Simulation summary

We ran DFT-PBEsol on CaMg2Bi2 (P-3m1) and found that its formation energy per atom is -0.6 eV atom⁻¹. When In2NiLa (Cmmm) is calculated with revPBE, the formation energy per atom is -0.4 eV atom⁻¹. When Na2NBr (P-6m2) is calculated with DFT (LDA), the formation energy per atom is -1.0 eV atom⁻¹. We ran PBE+D3(BJ) on MgSnO2 (P4mm) and found that its formation energy per atom is -1.8 eV atom⁻¹. We ran DFT-PBE on SrCaRu2O6 (Imm2) (remark: doubtful: it includes the strain energy of another functional's geometry) and found that its formation energy per atom is -1.7 eV atom⁻¹. We ran LAK on PtCo2RuSi8 (R3m) (remark: doubtful: it includes the strain energy of another functional's geometry) and found that its formation energy per atom is -0.2 eV atom⁻¹. We ran r2SCAN+rVV10 on Co3Pd3GeSi2 (P-6) (remark: doubtful: it includes the strain energy of another functional's geometry) and found that its formation energy per atom is -0.4 eV atom⁻¹. We ran DFT-r2SCAN on cubic Ca3PCl3 and found that its formation energy per atom is -2.3 eV atom⁻¹. We ran DFT-r2SCAN on 2H-SiC (remark: doubtful: it includes the strain energy of another functional's geometry) and found that its formation energy per atom is -0.4 eV atom⁻¹. Experiment gives SiC (cubic, beta, F-43m) a formation enthalpy of -65.3 kJ/mol, or -0.338 eV/atom (298.15 K). We ran PBE+U on CoMn2K2O4 (C2/c) and found that its formation energy per atom is -1.7 eV atom⁻¹. When a sheet of GeSb2S4 is calculated with DFT-PBEsol, the formation energy per atom is -0.2 eV atom⁻¹. When PtMoSe4 (P-6m2) is calculated with SCAN (remark: doubtful: it includes the strain energy of another functional's geometry), the formation energy per atom is -0.3 eV atom⁻¹. When Nb3TaP4 (C2/m) is calculated with DFT-PBE, the formation energy per atom is -0.6 eV atom⁻¹. When HfPtSi (Pnma) is calculated with PET-OMAD-S (machine-learned potential), the formation energy per atom is -1.2 eV atom⁻¹. We ran BLYP on HfZr4NbN6 (Cm) and found that its formation energy per atom is -1.8 eV atom⁻¹. When Ni6CoMn (R-3m) is calculated with PET-OMat-S (machine-learned potential), the formation energy per atom is 0.1 eV atom⁻¹. We ran DFT-PBEsol on ZrN (P63/mmc) and found that its formation energy per atom is -2.1 eV atom⁻¹. Measurements on ZrN (Fm-3m) find a formation enthalpy of -87 kcal/mol, or -1.89 eV/atom (298 K). When SnHf3O8 (C2/c) is calculated with DFT-PBEsol (remark: doubtful: it includes the strain energy of another functional's geometry), the formation energy per atom is -3.1 eV atom⁻¹. We ran PET-OMAD-S (machine-learned potential) on BiLi3 (P63/mmc) and found that its formation energy per atom is -0.6 eV atom⁻¹. Experiment gives BiLi3 (Fm-3m) a formation enthalpy of -230 kJ/mol (298 K, thermochemical tables). We ran MACE-MPA-0 (machine-learned potential) on NbZrHf2O8 (Pmm2) and found that its formation energy per atom is -3.3 eV atom⁻¹. We ran AM05 on HFeSe2 (Cmcm) (remark: doubtful: it includes the strain energy of another functional's geometry) and found that its formation energy per atom is -0.1 eV atom⁻¹. When Sn2Pb4Sb2O13 (Imm2) is calculated with DFT-PBEsol, the formation energy per atom is -1.5 eV atom⁻¹. We ran DFT-PBEsol on CoSi2 (P-3m1) and found that its formation energy per atom is -0.3 eV atom⁻¹. Experiment gives CoSi2 (Fm-3m) a formation enthalpy of -24.6 kcal/mol (298 K). We ran DFT-r2SCAN on Ti2HfPb3O9 (P4/mmm) and found that its formation energy per atom is -2.7 eV atom⁻¹.